1. ScInN2 (Pmmn), -2% uniaxial strain along [001]: r²SCAN (remark: without LO-TO splitting) maximum zone-center phonon frequency (no LO-TO splitting) 602 1/cm
2. CsCl-type iron monosilicide, at 9 GPa: r²SCAN density of states within about 0.2 eV of the Fermi energy 0.325 states/eV per atom, Fermi-surface average of vF 1.677 10⁵ m/s, arithmetic mean of the Voigt and Reuss shear moduli 154.2 GPa, polycrystalline Young's modulus (Hill) 397.3 GPa, second-order elastic constant C11 555.4 GPa, second-order elastic constant C12 190.2 GPa [measured: FeSi (P213) at ambient pressure: shear modulus = 116.5 GPa (ultrasonic interferometry with synchrotron X-rays), Young's modulus = 312 GPa (polycrystal, 273 K, flexural resonance)]
3. Nb4Co (Fmmm): PET-OMat-S (machine-learned potential) heat of formation 0.01 eV atom⁻¹
4. Ta2Si (ditantalum silicide) (I4/mcm), -1.5% biaxial strain in the (001) plane: GGA-PBEsol (remark: without LO-TO splitting) maximum zone-center phonon frequency (no LO-TO splitting) 436 1/cm
5. monoclinic gadolinium oxide (C2/m): PET-OMat-S (machine-learned potential) minimum optical phonon frequency ω_min at the Γ point (imaginary modes negative) 64.30 1/cm
6. LiZrRhSn (F-43m), -0.75% biaxial strain in the (001) plane: GGA-PBEsol ΔE vs. the undeformed cell 1.223 meV/atom, ⟨σ∥⟩ (tension positive) -1.514 GPa
7. B20 nickel monosilicide (P213), +1.2% uniaxial strain along [001]: GGA-PBEsol (remark: without LO-TO splitting) maximum zone-center phonon frequency (no LO-TO splitting) 384 1/cm [measured: NiSi (Pnma): highest zone-centre phonon = 398 cm⁻¹ (film, Raman scattering at room temperature)]
8. FeCo2Mg4 (I4/mmm), on the lattice of FeCo2Al4: GGA-PBEsol (remark: without LO-TO splitting) maximum zone-center phonon frequency (no LO-TO splitting) 482 1/cm
9. TiPtAg (I4mm): HISS volume 16.0 Å³/atom
10. W3Se4Te2 (P-3m1): r²SCAN density of states within about 0.2 eV of the Fermi energy 0.281 states/eV per atom
11. ordered Al0.25Ga0.75OF (P3m1): HSE06+D3(BJ) second-order elastic constant C13 44.92 GPa, second-order elastic constant C33 436.2 GPa, second-order elastic constant C44 55.31 GPa, Poisson's ratio (Hill) 0.319
12. AgBaAs (P-6m2): LDA heat of formation -0.79 eV atom⁻¹
13. beta-platinum dioxide, -3% uniaxial strain along [001]: GGA-PBEsol ΔE vs. the undeformed cell 11.02 meV/atom, uniaxial stress (tension positive) -10.52 GPa
14. MgTi2Rh3 (P4/mmm): PET-OMat-S (machine-learned potential) arithmetic mean of the Voigt and Reuss shear moduli 38.93 GPa, polycrystalline Young's modulus (Hill) 106.9 GPa, second-order elastic constant C11 167.9 GPa, second-order elastic constant C12 149.0 GPa, second-order elastic constant C13 112.6 GPa, second-order elastic constant C33 181.3 GPa
15. TlInZnSiTe4 (I222), +0.5% uniaxial strain along [100]: r²SCAN ΔE vs. the undeformed cell 0.131 meV/atom, uniaxial stress (tension positive) 0.271 GPa
16. Hf2ZrTeS4Se (Cm): BEEF-vdW calculated band gap 0.16 eV